Calculated properties

Task: estimate the r²SCAN+D3(BJ) result for C13H6S12 (P-1) (external pressure of 0.5 GPa).
Answer: calculated band gap 0.7 eV

Q: What does r2SCAN meta-GGA give for Ti4SnC2Se (P-6m2)?
A: The lattice constant a is 3.218 Å, the length of lattice vector c is 12.68 Å, the density ρ is 6.030 g/cm3, the nearest-neighbor distance averaged over all atoms is 2.314 Å, the shortest Sn–neighbor distance in the first coordination shell is 2.967 Å and the longest Sn bond length in the first coordination shell is 3.218 Å.

Task: estimate the DFT (PBEsol) result for Sr3SiO (Pnma) (+2.4% biaxial strain in the (001) plane, other dimensions held).
Answer: calculated band gap 0.4 eV
When unstrained Sr3SiO (Pnma) is measured, the band gap is 0.84 eV (powder, diffuse reflectance).

Q: What does PET-OMat-S (machine-learned potential) give for InGa2AlAs4 (Pm) (+1.5% uniaxial strain along [100], other dimensions held)?
A: The ΔE vs. the undeformed cell is 1.832 meV atom⁻¹ and the uniaxial normal stress (compression negative) is 1.552 GPa.

Task: estimate the r2SCAN meta-GGA result for K2InH5 (P4/mmm).
Answer: bulk elastic modulus 18 GPa

Q: What does r2SCAN meta-GGA give for LaCu3Sb2 (P-3m1)?
A: The density of states within about 0.2 eV of the Fermi energy is 0.094 states/eV per atom.

Q: What does HSEsol give for Fe5Ga (C2/m) (moments aligned ferromagnetically)?
A: The density of states within about 0.2 eV of the Fermi energy is 0.355 states/eV per atom, the spin polarization ratio near the Fermi energy is -39.85 % and the largest atomic spin magnetic moment is 2.993 Bohr magnetons.

Q: What does HSE06 hybrid DFT give for La4CoBiSb (Amm2) (+1.5% uniaxial strain parallel to [100])?
A: The density of states within about 0.2 eV of the Fermi energy is 0.520 states/eV per atom, the ΔE vs. the undeformed cell is 1.772 meV atom⁻¹ and the uniaxial normal stress (compression negative) is 1.189 GPa.

Q: What does TPSSh give for Cd5ZnSe4Te2 (P3m1)?
A: The calculated band gap is 0.8 eV.

Task: estimate the r²SCAN+D3(BJ) result for BiSF (P3m1).
Answer: mean atomic volume 20 Å³/atom

Task: estimate the CHGNet 0.3.0 (machine-learned potential) result for UFe3B2 (P6/mmm) ((0001) plane strained biaxially by +3%) (remark: without LO-TO splitting).
Answer: maximum zone-center phonon frequency (no LO-TO splitting) 512 cm⁻¹

Task: estimate the HSE06 hybrid DFT result for Sn2GeSeTe2 (P3m1) (-1% biaxial strain in the (0001) plane).
Answer: calculated direct gap Eg,dir 0.579 eV, ΔE vs. the undeformed cell 1.435 meV atom⁻¹ and mean in-plane stress σ∥ (positive = tensile) -0.777 GPa

Task: estimate the HSE06 hybrid DFT result for YUO4 (P4/mmm) (+1.6% biaxial strain in the (001) plane).
Answer: magnetic moment 0.2 μB/atom

Q: What does DFT (PBEsol) give for MgVO2 (C2/m)?
A: The lattice constant a is 4.933 Å, the b lattice parameter is 3.002 Å, the length of lattice vector c is 5.307 Å, the density ρ is 4.794 g/cm3, the nearest-neighbor distance averaged over all atoms is 2.061 Å and the cell angle beta (conventional cell) is 109.0 deg.

Q: What does DFT (PBEsol) give for Ba3Sc2Cu2O5S2 (I4/mmm) ((110) plane strained biaxially by +1%)?
A: The me* is 0.46 m0.

Task: estimate the GFN1-xTB (tight binding) result for B5AlN4P2 (R3) (-0.5% biaxial strain in the (0001) plane).
Answer: mean atomic volume 9 Å³/atom

Q: What does HSE06 hybrid DFT give for CaO2 (I4/mmm) (at 4 GPa)?
A: The mean atomic volume is 12 Å³/atom.

Task: estimate the DFT (PBEsol) result for Ca2ZnSb2 (C2/m).
Answer: lowest Γ-point phonon frequency excluding acoustic modes (imaginary reported as negative) 49.81 cm⁻¹

Task: estimate the r2SCAN meta-GGA result for pyrite-type iridium(IV) oxide (external pressure of 5 GPa).
Answer: lattice constant a 4.878 Å, density ρ 12.83 g/cm3, nearest-neighbor distance averaged over all atoms 1.996 Å, shortest Ir–neighbor distance in the first coordination shell 1.996 Å, longest Ir bond length in the first coordination shell 1.996 Å and dilatation ΔV/V -1.469 %
Experimentally, IrO2 (tetragonal, P42/mnm) at ambient pressure has a density of 11.7 g/cm³ (298 K).

Task: estimate the r2SCAN meta-GGA result for Hg2Mn2STe3 (Pmmm).
Answer: density of states within about 0.2 eV of the Fermi energy 0.287 states/eV per atom, spin polarization ratio near the Fermi energy 32.89 % and largest atomic spin magnetic moment 4.510 Bohr magnetons

Q: What does DFT (PBEsol) give for magnesium hafnate (MgHfO3) (P4mm)?
A: The me* is 0.39 m0.

Q: What does DFT (PBEsol) give for Ba4SnF10 (I4/m)?
A: The E_form is -3.6 eV per atom.

Task: estimate the MVS result for titanium monosulphide (TiS) (P-6m2) ((11-20) plane strained biaxially by +0.8%).
Answer: density of states within about 0.2 eV of the Fermi energy 0.155 states/eV per atom and avg. Fermi velocity vF 2.374 10⁵ m/s

Task: estimate the CHGNet 0.3.0 (machine-learned potential) result for MgBe2Zn2S5 (R3m) (R3m ordering, 40% unlike pairs).
Answer: mean atomic volume 18 Å³/atom

Q: What does MN12-SX give for Ba2CaMgCd2Sb2As2 (Cm)?
A: The calculated band gap is 0.9 eV.

Task: estimate the HSE06 hybrid DFT result for Ba2Sr4N3H3 (C2/m).
Answer: calculated direct gap Eg,dir 2.610 eV

Q: What does MACE-MPA-0 (machine-learned potential) give for ZrMoSn2S8 (C2/m)?
A: The shear modulus (VRH average) is 21.76 GPa, the Young's modulus E in the Hill approximation is 54.11 GPa, the Poisson's ratio (Hill) is 0.244, the vL (polycrystal) is 3.977 km s⁻¹, the speed of sound (shear waves, polycrystal) is 2.315 km s⁻¹ and the θD^el is 268.0 K.

Q: What does DFT (PBEsol) give for Ba5AgZn4 (P4/mmm) (remark: without LO-TO splitting)?
A: The maximum zone-center phonon frequency (no LO-TO splitting) is 104 cm⁻¹.

Q: What does r2SCAN meta-GGA give for LiCd2GaS4 (I-4) (+3% biaxial strain in the (001) plane)?
A: The mean atomic volume is 23 Å³/atom.

Q: What does Stillinger-Weber (force field) give for Cd3Zn2STe4 (Cm)?
A: The bulk elastic modulus is 50 GPa.

Task: estimate the r2SCAN meta-GGA result for Sn2Pb2SSe3 (P3m1) (at 3 GPa).
Answer: calculated direct gap Eg,dir 0.712 eV

Task: estimate the PET-OMAD-S (machine-learned potential) result for AgCuZnSnTe4 (Ama2).
Answer: speed of sound (shear waves, polycrystal) 1.538 km s⁻¹ and θD^el 166.4 K